DFT results

Co8Si (#139); r2SCAN; atomic volume: 11 Å^3/atom
HfCu2S2Cl2 (#164); r²SCAN+rVV10; magnetic moment: 0.0 μB/atom
Al5Sc2Y3B20 (#12); r2SCAN; calculated energy band gap: 0.0 eV
YRb3Cl6 (#84); G0W0 with spin-orbit coupling; calculated energy band gap: 8.5 eV
CaZnC2O6 (#148); an optimally tuned hybrid with spin-orbit coupling; calculated energy band gap: 8.0 eV
La3WN5 (P63mc); r2SCAN; formation energy: -1.3 eV/atom
TlF (#225); PBE; atomic volume: 23 Å^3/atom [measured: TlF (Pma2): volume = 21.63 Å³/atom (diffraction)]
FeRb3Se2I2 (#119); r²SCAN+rVV10; mass density: 4.51 g cm⁻³; decomposition energy (negative if stable): 74 meV per atom; cohesive energy: 3.21 eV/atom
KTaO3 (Pm-3m); PBE; shear modulus: 122.7 GPa; Young's modulus E: 302 GPa [measured: shear modulus = 124 GPa, Young's modulus = 316 GPa]
Li8Sb2O9 (#2); r2SCAN; atomic volume: 9 Å^3/atom
Fe2GeO5 (#1); r²SCAN+U; stabilisation of the most favourable collinear or non-collinear magnetic structure with respect to FM: 134 meV per magnetic atom
EuBO3 (#160); the Hubbard-I limit (on PBEsol, with multiplets scaled to measurement); energy to transfer an electron from the filled bands into the 4f shell: 2.8 eV; mean lanthanide oxidation state in the Hubbard-I limit: 3